Computed values

Formula  Symmetry  Case  Theory  Remark  Result  experimental value
Ta2Mo3Co3  Amm2  at 5 GPa  GGA-PBE  -  longest Co–neighbour distance in the first coordination sphere 3.115 Å; (V − V_0)/V_0 -2.152 %  -
PbSi5C3Ge3  P3m1, No. 156  +2.25% uniaxial strain along [1-100]  MACE-MPA-0 (machine-learned potential)  -  V/N 17 Å³ per atom  -
PbGa2Te4  I-4m2  -  rVV10+SOC  -  density of states N(E) averaged over approximately E_F ± 0.2 eV 0.687 states/eV per atom  -
Mg3CuO4  P2/m, No. 10  -  GGA-PBE  -  heat of formation -2.1 eV atom⁻¹  -
HfNb3C4  P-43m, No. 215  -  PET-OMAD-S (machine-learned potential)  -  V/N 14 Å³ per atom  -
SiSn  Cm, No. 8  -2% uniaxial strain along [010]  SevenNet-l3i5 (machine-learned potential)  -  V/N 27 Å³ per atom  -
Ga2Al4N3Sb3  P3m1, No. 156  at 2 GPa  rVV10  -  calculated energy band gap 0.0 eV  -
Sn3Ge3N8  Imm2, No. 44  -  MACE-MPA-0+D3(BJ) (machine-learned potential)  without LO-TO splitting  highest optical phonon frequency at Γ 755 cm⁻¹  -
Ba4HfO6  R-3c, No. 167  +0.5% uniaxial strain along [0001]  GGA-PBEsol  -  mean strain normal to the load axis -0.129 %  -
PbVN2  R-3m, No. 166  at 12 GPa  RPBE  -  calculated energy band gap 0.0 eV  -
In2GaAs2Sb  P-3m1  -  r²SCAN  without LO-TO splitting  highest optical phonon frequency at Γ 150 cm⁻¹  -
gallium phosphide  -  -  GGA-PBE  -  calculated minimum direct energy gap 1.547 eV  smallest direct gap = 2.77 eV (298 K, spectroscopic ellipsometry)
ZrTi3Si4  Cmc21  -  PET-OMat-S (machine-learned potential)  -  polycrystalline shear modulus in the Voigt-Reuss-Hill approximation 89.41 GPa; E_VRH 221.7 GPa; polycrystalline Poisson's ratio ν (Hill average) 0.240; polycrystalline longitudinal elastic wave velocity v_l 7.553 km/s; polycrystalline shear wave velocity 4.417 km/s; Debye temperature derived from elastic moduli 582.1 K  -
AlPSe4  I222, No. 23  -  rev-vdW-DF2  -  heat of formation -0.3 eV atom⁻¹  -
L12 Ni3Pt  Pm-3m  -  PET-OMat-S (machine-learned potential)  without LO-TO splitting  highest optical phonon frequency at Γ 255 cm⁻¹  -
Ba2ZrTiO6  P4/mmm, No. 123  -  HSE06  -  calculated energy band gap 3.7 eV  Ba2ZrTiO6 (alloy, Pm-3m): band gap = 3.3 eV (diffuse reflectance)